Simulation summary

When tetradymite-type Hf2PTe2 (R-3m) is calculated with r2SCAN+D3(BJ)-ATM, the density of states within about 0.2 eV of the Fermi level is 0.305 states/eV per atom.
When monoclinic AuRbKBr3Cl (Pm) is calculated with DFT (r2SCAN) (remark: without LO-TO splitting), the highest zone-center phonon is 233 cm⁻¹.
When orthorhombic In4AsSb3 (Pmm2) (+2% biaxial strain in (001), no Poisson relaxation) is calculated with PET-OMat-S (machine-learned potential) (remark: without LO-TO splitting), the highest zone-center phonon is 179 cm⁻¹.
When monoclinic CuRhTe4 (P2/m) (at p = 4 GPa) is calculated with DFT (r2SCAN), the density of states within about 0.2 eV of the Fermi level is 0.384 states/eV per atom.
We ran DFT (PBEsol) on A15 vanadium-gallium (in the V3Al lattice) and found that its mean distance to the nearest neighbour is 2.446 Å and its mean distance from the Ga site to its 12 nearest neighbours is 2.656 Å.
When NbW (Fd-3m) (-1% uniaxial strain along [001]) is calculated with PET-OMat-S (machine-learned potential), the energy relative to the unstrained cell is 1.179 meV/atom and the uniaxial stress, positive in tension is -2.218 GPa.
When monoclinic Ti2ZrN (C2/m) is calculated with PBEsol+DMFT, the largest lasting moment of a d shell in the paramagnet is 0.073 μB, the largest instantaneous moment of a d shell is 1.573 μB and the mass enhancement of the quasiparticles is 1.117.
We ran DFT (PBEsol) on PbZn3Se2Te2 (Cm) (on the lattice of CdZn3Se2Te2) (remark: without LO-TO splitting) and found that its highest zone-center phonon is 227 cm⁻¹.
When tetragonal Sn2YMg (I4/mmm) is calculated with HISS, the density of states within about 0.2 eV of the Fermi level is 0.384 states/eV per atom and the mean Fermi velocity is 8.258 10⁵ m/s.
We ran SG4 on YScInN3 (P3m1) and found that its static dielectric constant is 43.8.
We ran DFT (PBEsol) on trigonal SnSr2Se3 (P-3m1) and found that its elastic Debye temperature is 252.8 K.
When Sc3Zr (P4/mmm) is calculated with PET-OMAD-S (machine-learned potential), the formation energy is 0.02 eV per atom.
When R-phase bismuth ferrite (under biaxial strain of -1% in the (0001) plane) is calculated with PBEsol0, the volume is 11.9 Å³ per atom. Experimentally, unstrained BiFeO3 (R3c) has a volume of 12.46 Å³/atom (298 K, diffraction).
We ran HSE06+D3(BJ) on monoclinic Al2S3 (aluminum sulfide) (Cm) and found that its volume is 18.7 Å³ per atom.
When rhombohedral Ga3In4As7 (R3m) is calculated with HISS, the theoretical smallest direct gap is 0.741 eV.
When tetragonal In2BaO4 (I41/amd) (in the BaAu2O4 lattice) is calculated with r2SCAN+D3(BJ)-ATM (remark: without LO-TO splitting), the highest zone-center phonon is 624 cm⁻¹.
We ran DFT (PBEsol) on rock-salt zinc oxide (strained +5.4% in shear between [110] and [001]) (remark: without LO-TO splitting) and found that its highest zone-center phonon is 244 cm⁻¹. Experiment gives ZnO (P63mc) a highest zone-centre phonon of 552 cm⁻¹ (the silent B1 mode, at 10 K, by inelastic neutron scattering, on a single crystal).
We ran HSE12s on trigonal GeSi2C2Sn (P3m1) (strained +1.8% in shear between [1-100] and [11-20]) and found that its theoretical band gap is 0.00 eV.
We ran rVV10 on trigonal Al2Cd2Se5 (P-3m1) and found that its shear modulus (Hill average) is 17.34 GPa, its Young's modulus (Hill average) is 45.51 GPa, its elastic constant C11 is 77.60 GPa, its elastic constant C12 is 36.20 GPa, its elastic constant C13 is 21.40 GPa and its elastic constant C33 is 58.00 GPa.
When rhombohedral Zr3S2Se4 (R3) (+2% strain along the [0001] axis, no transverse cell relaxation) is calculated with rVV10, the theoretical smallest direct gap is 1.095 eV.
We ran WC on trigonal SnSi7 (P3m1) (under uniaxial strain of -2.4% in the [1-100] direction) and found that its density of states within about 0.2 eV of the Fermi level is 0.092 states/eV per atom.
When monoclinic KRbSb2S4 (C2) (under biaxial strain of +1.6% in the (001) plane) is calculated with DFT (PBEsol), the volume is 31.2 Å³ per atom.
We ran DFT (PBEsol) on CdCoCu4O6 (Pmm2) (remark: not the ground state) and found that its theoretical band gap is 0.00 eV.
When Ga5N2P2Sb (R3m) is calculated with DFT (PBEsol) (remark: without LO-TO splitting), the highest zone-center phonon is 612 cm⁻¹.
We ran DD-r2SCANH on tetragonal HgCdBe2Te4 (I-4) and found that its theoretical band gap is 2.13 eV.
We ran hybrid DFT (HSE06) on orthorhombic AlGaB2N4 (Amm2) (under biaxial strain of -2.25% in the (001) plane) and found that its theoretical band gap is 4.19 eV.
When ZrCo3Al2 (P4/mmm) is calculated with optB88-vdW, the density of states within about 0.4 eV of the Fermi level is 0.658 states/eV per atom.
When orthorhombic CsHO (Cmc21) (under biaxial strain of -3% in the (001) plane) is calculated with r2SCAN+D3(BJ) (remark: without LO-TO splitting), the highest zone-center phonon is 3592 cm⁻¹.
We ran DFT (PBEsol) on orthorhombic AgCu3KCs3 (Pmm2) and found that its volume is 35.8 Å³ per atom.
We ran DFT (r2SCAN) on tetragonal AgTi2ZrN (P4/mmm) (+2% strain along the [110] axis, no transverse cell relaxation) and found that its density of states within about 0.2 eV of the Fermi level is 0.793 states/eV per atom, its energy relative to the unstrained cell is 5.313 meV/atom and its uniaxial stress, positive in tension is 5.514 GPa.
When monoclinic AgLi3Si2O6 (P21) is calculated with hybrid DFT (HSE06), the theoretical smallest direct gap is 4.014 eV.
We ran PET-MAD-S 1.6 (machine-learned potential) on triclinic Sn3Pt4SiS4 (P1) and found that its bulk modulus is 120 GPa.